Calculated properties

compound  symmetry  case  lab value  functional  remark  result
Ca2HfSnN4  P2/m  -  -  r²SCAN  -  Ca a-axis RMS displacement at 298 K 0.067 Å; square root of the b-axis mean-square displacement of Ca at 298 K 0.066 Å; root-mean-square displacement of calcium along the c axis at 298 K 0.068 Å; Hf a-axis RMS displacement at 298 K 0.063 Å; square root of the b-axis mean-square displacement of Hf at 298 K 0.063 Å; root-mean-square displacement of hafnium along the c axis at 298 K 0.061 Å
monoclinic NaAsS2  P21/c  temperature: 300 K  -  r²SCAN  -  phonon frequency below which 50% of the heat is carried 43 cm^-1; phonon frequency below which 90% of the heat is carried 132 cm^-1
orthorhombic zirconium telluride (Zr2Te)  Pnma  -  -  r²SCAN  without LO-TO splitting  highest optical phonon frequency at Γ 230 cm^-1
tetragonal barium strontium manganese oxide (BaSrMnO4)  I4mm  temperature: 300 K  -  r2SCAN+U  -  κ_lat (a axis) 7.9 W/(m·K); lattice thermal conductivity along the b axis 7.9 W/(m·K); lattice thermal conductivity κ_l in the c direction 4.0 W/(m·K)
orthorhombic tantalum oxide (TaO2)  Pbca  -  TaO2 (P42/mnm): band gap 0.3 eV (film, spectroscopic ellipsometry)  r²SCAN  -  computed band gap with SOC 0.00 eV
tetragonal Sr4SeS3  P4/mmm  temperature: 300 K  -  r2SCAN+rVV10  -  lattice contribution to the thermal conductivity along a within one grain of size 100 nm 5.9 W/(m·K); κ_L along b in a single 100 nm grain 5.9 W/(m·K); intragrain lattice thermal conductivity along c for a grain size of 100 nm 3.9 W/(m·K)
cubic intermetallic Cr3Pt  Pm-3n  -  -  r²SCAN  -  Cr RMS displacement per axis at 0 K 0.041 Å; Pt RMS displacement per axis at 0 K 0.029 Å
monoclinic Sn2OF5  C2/m  negative charge carriers (e⁻)  -  r2SCAN + spin-orbit coupling  -  thermoelectric power at 300 K and a carrier density of 1e+18 cm⁻³ -405 μV K⁻¹; thermoelectric power at 300 K and a carrier density of 1e+19 cm⁻³ -214 μV K⁻¹; thermoelectric power at 300 K and a carrier density of 1e+20 cm⁻³ -70 μV K⁻¹
orthorhombic potassium iron fluoride (K2FeF5)  Pnma  -  -  r2SCAN+U  -  K RMS displacement per axis at 0 K 0.063 Å; Fe RMS displacement per axis at 0 K 0.042 Å; F RMS displacement per axis at 0 K 0.072 Å
monoclinic Ba2SiP2  P21/c  -  -  r2SCAN and r2SCAN+rVV10  -  static dielectric constant κ 16.1
anti-rutile Ti2N  -  -  -  r²SCAN  -  shortest Ti–N distance 2.07 Å
orthorhombic SiAsSe  Pnna  temperature: 600 K  -  r2SCAN+rVV10  -  cubic force at classical thermal amplitudes (% of harmonic) 21; 100 × τ_4ph⁻¹/τ_total⁻¹ for heat-carrying modes 16; tunnelling contribution as a percentage of thermal conductivity 6